Calculated properties

With PBE, we obtain for ScTiN$_2$ (Pmmn) (-1% uniaxial strain parallel to [010]) a volume of 10.4 Å³ per atom. With PBEsol, we obtain for α-Ti$_3$C$_2$Al a volume of 12.4 Å³ per atom. With PBE, we obtain for KLi6BiO6 (R-3m) (+0.5% uniaxial strain along [1-100]) a lattice constant a of 8.546 Å, a lattice constant c of 7.373 Å, a density of 4.136 g/cm³, a mean distance to the nearest neighbour of 2.059 Å, a shortest distance from O to its first shell of neighbours of 1.966 Å and a longest distance from O to its first shell of neighbours of 2.166 Å. As measured, unstrained KLi6BiO6 (R-3m) has a = 8.416, c = 7.294 Å (293 K, diffraction). With RPBE, we obtain for TiSiC2 (P3m1) (remark: doubtful) a mean electron effective mass of 1.06 electron masses. With PBEsol, we obtain for an atomically thin sheet of ordered Hf$_{0.75}$Ti$_{0.25}$S$_{0.25}$Se$_{1.75}$ (ε$_{biax}$ = +4% in plane) an ionization potential of 5.79 eV. Calculations on hexagonal La2O3 (P-3m1) with PBE yield a lowest optical phonon at the zone centre (negative if imaginary) of 97.66 cm⁻¹ and a mean electronic relative permittivity of 4.754. When it is measured, the electronic permittivity is 4 (from refractive index squared). With GFN1-xTB (tight binding), we obtain for Si3Ge5 (Cm) a volume of 23.4 Å³ per atom. Calculations on ordered Ti$_{0.5}$Zr$_{0.5}$S$_2$ (P3m1) (+0.75% uniaxial strain parallel to [11-20]) with PBE+D3(BJ) yield a lattice constant a of 3.517 Å, a lattice constant c of 11.41 Å, a density of 3.614 g/cm³, a mean distance to the nearest neighbour of 2.485 Å, a shortest distance from Ti to its first shell of neighbours of 2.434 Å and a longest distance from Ti to its first shell of neighbours of 2.450 Å. Calculations on V3GeN (Cmcm) (at 5 GPa) with r2SCAN yield a density of states within about 0.2 eV of the Fermi level of 0.677 states/eV per atom. Calculations on ZrSiO$_4$ (zirconium orthosilicate) (C2) (P = 4 GPa) with rigid-ion Morse (force field) yield a volume of 13.6 Å³ per atom. Experimentally, ZrSiO4 (I41/amd) at ambient pressure has a volume of 10.93 Å³/atom (diffraction). With HSEsol, we obtain for an atomically thin sheet of SbTaC$_2$ a calculated smallest direct gap of 2.666 eV. Calculations on MgPb (P4/mmm) with PBE yield a lowest optical phonon at the zone centre (negative if imaginary) of 135.3 cm⁻¹. Calculations on BaPb$_3$ (R-3m) ((0001)-plane biaxial strain: -2.25%) with PBEsol yield a density of states within about 0.4 eV of the Fermi level of 0.490 states/eV per atom and a mean in-plane stress, positive in tension of -1.696 GPa. With PET-OMat-S (machine-learned potential), we obtain for germanium-I a volume of 24.0 Å³ per atom. Measurements on it find a volume of 22.63 Å³/atom (298 K, diffraction). Calculations on BaSnZr$_2$O$_6$ (Pmm2) (+1% biaxial (001) strain at constant perpendicular cell length) with r2SCAN (remark: doubtful) yield a hole mass (harmonic mean over directions) of 2.172 m_e. Calculations on AlB$_3$N$_2$P$_2$ (P-6m2) with GFN1-xTB (tight binding) (remark: without LO-TO splitting) yield a highest zone-center phonon frequency of 939 cm⁻¹.